First-principles data

According to GFN1-xTB (tight binding), wurtzite boron phosphide [P63mc, #186] (+1% equibiaxial strain in (0001)) (remark: without LO-TO splitting) has a highest optical phonon frequency at Γ of 777 1/cm. Measurements on unstrained BP (zinc blende, F-43m) find a highest zone-centre phonon of 794 cm⁻¹ (300 K, Raman scattering). At the PW91 level, willemite-II Si3N4 [I-43d] (remark: without LO-TO splitting) shows a highest optical phonon frequency at Γ of 911 1/cm. Measurements on Si3N4 (P63/m) find a highest zone-centre phonon of 1047 cm⁻¹ (Raman). At the PBEsol level, PbSnO3 (lead metastannate) [P4mm, #99] (remark: without LO-TO splitting) shows a highest optical phonon frequency at Γ of 646 1/cm. At the PET-OMAD-S (machine-learned potential) level, InAs2AlN4 [P3m1] (remark: without LO-TO splitting) shows a highest optical phonon frequency at Γ of 685 1/cm. At the PET-MAD-S 1.6 (machine-learned potential) level, Cd6S3Se2Te [P4/mmm, #123] (remark: without LO-TO splitting) shows a highest optical phonon frequency at Γ of 221 1/cm. According to PET-OMAD-S (machine-learned potential), CuBiV2O7 [C2, #5] (remark: without LO-TO splitting) has a highest optical phonon frequency at Γ of 821 1/cm. According to MACE-MPA-0 (machine-learned potential), Ni3Pd3Sb2 [I-4m2] (remark: without LO-TO splitting) has a highest optical phonon frequency at Γ of 199 1/cm. According to SevenNet-l3i5 (machine-learned potential), Li2TaNbS6 [P4/m, #83] (remark: without LO-TO splitting) has a highest optical phonon frequency at Γ of 375 1/cm. At the PET-OMat-S (machine-learned potential) level, a sheet of WMoS2Te2 (remark: without LO-TO splitting) shows a highest optical phonon frequency at Γ of 408 1/cm. At the PBE level, Pb4S3Se [Cmmm] (+3% biaxial strain in the (001) plane) (remark: without LO-TO splitting) shows a highest optical phonon frequency at Γ of 206 1/cm. At the PBEsol level, stannite Cu2CdSnSe4 [I-42m] (-2.4% biaxial strain in the (001) plane, other dimensions held) (remark: without LO-TO splitting) shows a highest optical phonon frequency at Γ of 241 1/cm. At the r²SCAN level, Sr2HfSiO6 [Fm-3m] (remark: without LO-TO splitting) shows a highest optical phonon frequency at Γ of 863 1/cm. According to PBEsol, GaAlAs2 [P3m1] (on the lattice of GaAlP2) (remark: without LO-TO splitting) has a highest optical phonon frequency at Γ of 409 1/cm. According to PBEsol, TiC (titanium carbide) [P63mc, #186] (in the unit cell of SnC) (remark: without LO-TO splitting) has a highest optical phonon frequency at Γ of 495 1/cm. According to MACE-MPA-0 (machine-learned potential), wurtzite AlN [P63mc] (remark: without LO-TO splitting) has a highest optical phonon frequency at Γ of 723 1/cm. As measured, AlN (F-43m) has a highest zone-centre phonon of 646 cm⁻¹ (film, infrared spectroscopic ellipsometry). According to GFN1-xTB (tight binding), SnSi4C5 [I-4m2, #119] (remark: without LO-TO splitting) has a highest optical phonon frequency at Γ of 791 1/cm. According to PBEsol, AgAl3 [Pm-3m, #221] (in the unit cell of CuAl3) (remark: without LO-TO splitting) has a highest optical phonon frequency at Γ of 349 1/cm. At the LDA level, NaCl-type tin antimonide (-0.5% [001] uniaxial strain) (remark: without LO-TO splitting) shows a highest optical phonon frequency at Γ of 97 1/cm. According to EAM (force field), Fe2CoAg [Pmmm, #47] (remark: without LO-TO splitting) has a highest optical phonon frequency at Γ of 248 1/cm. At the MACE-MPA-0 (machine-learned potential) level, BaPO3 [P21/c, #14] (remark: without LO-TO splitting) shows a highest optical phonon frequency at Γ of 1023 1/cm. At the LDA level, Ag2HgSiTe4 [I-42m, #121] (remark: without LO-TO splitting) shows a highest optical phonon frequency at Γ of 353 1/cm. According to r²SCAN+rVV10, InGaSb2 [P3m1] (remark: without LO-TO splitting) has a highest optical phonon frequency at Γ of 212 1/cm. According to PBEsol, rutile germanium dioxide [P42/mnm, #136] (-2% [100] uniaxial strain) (remark: without LO-TO splitting) has a highest optical phonon frequency at Γ of 824 1/cm. In experiments on unstrained GeO2 (rutile-type, P42/mnm), the highest zone-centre phonon is 873 cm⁻¹ (300 K, micro-Raman spectroscopy). At the LDA level, CsCl-type TiRu (pressure: 4.5 GPa) (remark: without LO-TO splitting) shows a highest optical phonon frequency at Γ of 243 1/cm.